| Compound | Symmetry | System | experimental value | Theory | Remark | Result |
|---|---|---|---|---|---|---|
| 1T-NbS2 | P-3m1 | Si substituting for S, 12.5% Si | - | r2SCAN+rVV10 | - | density of states N(E) averaged over approximately E_F ± 0.4 eV 0.475 states/eV per atom |
| Li2TiO3 | C2/c | - | - | hybrid DFT (HSE06) | - | computed band gap 4.08 eV |
| TiNi2Si6 | #164 | - | - | DFT (PBEsol) | - | density of states N(E) averaged over approximately E_F ± 0.2 eV 0.399 states/eV per atom; modulus of rigidity (Hill average) 70.79 GPa; Young's modulus (Voigt–Reuss–Hill average) 183.0 GPa; elastic modulus C11 233.6 GPa; elastic modulus C12 126.3 GPa; elastic modulus C13 80.95 GPa |
| Ti4SnTe8 | #166 | - | - | hybrid DFT (HSE06) | - | computed gap between the highest occupied and lowest unoccupied levels 0.000 eV |
| Mn2Fe5Co | #139 | aluminum on the cobalt site, 1 in 4 | - | DFT (r2SCAN) | - | energy of substitution -0.44 eV |
| GaSe | - | sheet | - | PBE0@PBE | - | ionization energy 6.50 eV |
| D019 MoIr3 | - | zirconium on the iridium site, 5.56% Zr | - | mBEEF | - | density of states N(E) averaged over approximately E_F ± 0.4 eV 0.671 states/eV per atom |
| Pd2AuCu9 | #123 | platinum on the copper site (site 2 of 4), 1 in 36 | - | DFT (PBEsol) | - | energy of substitution -0.03 eV |
| Rh2MoO6(001) slab | #136 | 4.5 Å film | - | DFT (PBEsol) | - | density of states N(E) averaged over approximately E_F ± 0.2 eV 0.919 states/eV per atom |
| Cd7S4Se3 | R3m | neutral Cd vacancy (site 3 of 7), 42-atom cell | - | DFT (PBEsol) | - | mean outward NN displacement Δr around the defect -0.119 Å; max. displacement of host atoms 0.322 Å |
| Pd5Cu4(110) slab | #139 | 17.0 Å film | - | DFT (PBEsol) | - | surface formation energy 1.84 J/m2 |
| CrIr2Rh | #40 | - | - | DFT (r2SCAN) | - | density of states N(E) averaged over approximately E_F ± 0.2 eV 0.890 states/eV per atom; spin polarisation near the Fermi level 24.48 %; max. atomic spin moment m_s 2.369 μB |
| Sc3RhGaAl2SnGe | #6 | - | - | AM05 | - | density of states N(E) averaged over approximately E_F ± 0.4 eV 0.374 states/eV per atom |
| CaAgGe2 | P21/m | - | - | r2SCAN+SOC | doubtful: it includes the strain energy of another functional's geometry | enthalpy of formation -0.38 eV/atom |
| BaMgAg2In | #119 | - | - | PET-MAD-S 1.6 (machine-learned potential) | without LO-TO splitting | maximum zone-center phonon frequency (no LO-TO splitting) 184 cm^-1 |
| TiNb3(110) slab | #225 | 9.2 Å film | - | MACE-MPA-0 (machine-learned potential) | - | surface formation energy 1.88 J/m2 |
| ZrAuIn(11-20) slab | #186 | 11.4 Å film | - | HISS | doubtful: it includes the strain energy of another functional's geometry | surface formation energy 1.76 J/m2 |
| Au2Al(001) slab | #62 | 17.7 Å film | - | r2SCAN+SOC | - | work function 4.96 eV |
| NbAu2 | #191 | antimony on the gold site, 1 in 18 | - | r2SCAN+rVV10 | - | density of states N(E) averaged over approximately E_F ± 0.4 eV 0.587 states/eV per atom |
| Hf2Zr5NbN8 | #10 | neutral antisite niobium on the zirconium sublattice (site 2 of 2), 32-atom cell, from the pure elements | - | DFT (r2SCAN) | - | E_form 1.66 eV |
| Mg3Cd2HgS6 | #8 | neutral cadmium vacancy (site 2 of 2), 36-atom cell, from the pure elements | - | MACE-MPA-0 (machine-learned potential) | - | E_form 3.04 eV |
| BaCuSF | - | (100) film, about 8 Å thick, with H for the outermost F | - | N12-SX | - | electron affinity 1.42 eV |
| Y3Ni2CuAl3 | P-62m | (10-10) surface, 12.1 Å film | - | DFT (r2SCAN) | - | mean nearest-neighbour distance 2.649 Å; separation of the film's two opposite outermost atomic planes 10.76 Å; shortest interatomic distance d_min 2.511 Å |
| TaRh | P4/mmm | (101) surface, 9.1 Å film | - | r2SCAN+SOC | doubtful: the cells may differ in a second way, such as a distortion that only some of them made, so their differences needn't come from the stated change | density of states N(E) averaged over approximately E_F ± 0.2 eV 0.848 states/eV per atom |
| CaSnO3 | R-3 | Cu substituting for Sn, 1 in 6 | undoped CaSnO3 (R-3): band gap = 4.4 eV (powder, optical absorption) | DD-RSH-CAM | doubtful | computed largest gap near E_F 3.205 eV |
| NbTi2Si2C5 | P3m1 | - | - | hybrid DFT (HSE06) | - | density of states N(E) averaged over approximately E_F ± 0.4 eV 0.252 states/eV per atom |
| OII-HfO2 | - | magnesium on the hafnium site, 1 in 8 | - | DFT (PBEsol) | doubtful: the moment doesn't fit the electron count, so bands are partly filled on this k-mesh | cell spin magnetic moment 1.603 μB; max. atomic spin moment m_s 0.269 μB |
| La2Ni4P3 | I-4m2 | (100) surface, 5.9 Å film | - | hybrid DFT (HSE06) | - | work function 3.77 eV |
| LaZrN2 | #166 | phosphorus on the nitrogen site, 1 in 14 | - | hybrid DFT (HSE06) | - | energy of substitution 1.83 eV |
| Zr3Pd4P4 | #71 | selenium on the phosphorus site (8-fold site), 1 in 12 | - | DFT (PBEsol) | - | density of states N(E) averaged over approximately E_F ± 0.4 eV 0.399 states/eV per atom |
| KLaGeSe4 | P21 | neutral La vacancy, 28-atom cell | - | DFT (r2SCAN) | - | mean outward NN displacement Δr around the defect 0.010 Å; max. displacement of host atoms 1.405 Å |
| Fe | #191 | - | Fe (Im-3m): volume = 11.78 Å³/atom (298 K, diffraction) | DFT (PBEsol) | doubtful | mean atomic volume 10.3 A^3/atom |